| crystal | space group | case | experimental value | functional | remark | result |
|---|---|---|---|---|---|---|
| kamiokite (Mo3Fe2O8) | - | - | a = 5.78, c = 10.061 Å (hexagonal polar, 275 K, neutron powder diffraction) | optB88-vdW | - | unit cell dimension a 5.811 angstrom; c 9.871 angstrom |
| Al11NaO17 | P6_3/mmc | - | volume 10.53 Å³/atom (diffraction) | rev-vdW-DF2 | - | cell volume per atom 10.8 Å^3/atom |
| CaC2-type LuC2 | - | - | formation enthalpy -117 kJ/mol (298 K) | HSE06+D3 | - | ΔEf -0.22 eV per atom |
| Ta2SrO6 | Pnma | structure relaxed at the r²SCAN level | band gap 4.4 eV (orthorhombic) | HSE06 with spin-orbit coupling | - | theoretical Eg^dir 4.84 eV |
| Laves phase Bi2Cs | - | - | - | optB86b-vdW | - | ΔEf -0.42 eV per atom |
| diamond-cubic Ge | Fd-3m | - | longitudinal speed of sound 5.41 km/s, transverse speed of sound 3.26 km/s, Debye temperature 373 K (compiled low-temperature limit) | DFT (LDA) | - | longitudinal wave velocity vl 5.08 km s⁻¹; vT 3.07 km s⁻¹; θ_Debye 358 K |
| MnP-type IrSi | Pnma | - | a = 5.558, b = 3.211, c = 6.273 Å (diffraction, on the paper's own axes) | rev-vdW-DF2 | - | unit cell dimension a 5.558 angstrom; lattice constant b 3.281 angstrom; c 6.273 angstrom |
| La2S3 | Pnma | - | formation enthalpy -1287 kJ/mol, or -2.668 eV/atom (orthorhombic) | DFT-PBE | - | ΔEf -2.21 eV per atom |
| inverse spinel Fe2NiO4 | Imma | - | - | optB86b-vdW | - | unit cell dimension a 5.841 angstrom; lattice constant b 5.890 angstrom; c 8.227 angstrom |
| CuBa2TeO6 | C2/m | - | - | r²SCAN+rVV10 | - | theoretical Eg 1.07 eV |
| rocksalt KF | - | - | refractive index 1.352 (single crystal, at 589 nm, 298 K) | HSE06+D3 | of the electrons alone, at long wavelengths | index of refraction (n) 1.38; n_max − n_min 0.000 |
| rocksalt TiN | - | - | a = 4.24 Å (fcc, bulk) | DFT-PBEsol | - | unit cell dimension a 4.204 angstrom |
| In2Zn2S5 | R3m | - | volume 22.00 Å³/atom (diffraction) | hybrid DFT (HSE06) | - | cell volume per atom 22.3 Å^3/atom |
| rocksalt KCl | - | - | refractive index 1.4904 (at 589 nm) | revPBE+D3 | of the electrons alone, at long wavelengths | index of refraction (n) 1.51; n_max − n_min 0.000 |
| cubic MnKF3 | - | - | - | PBE+D3 | in its own antiferromagnetic order | magnetic moment per atom 0.00 μB per atom |
| Fe4PrP12 | Im-3 | - | - | vdW-DF2 | 4f moments left out | local spin moment on Fe 0.00 μ_B |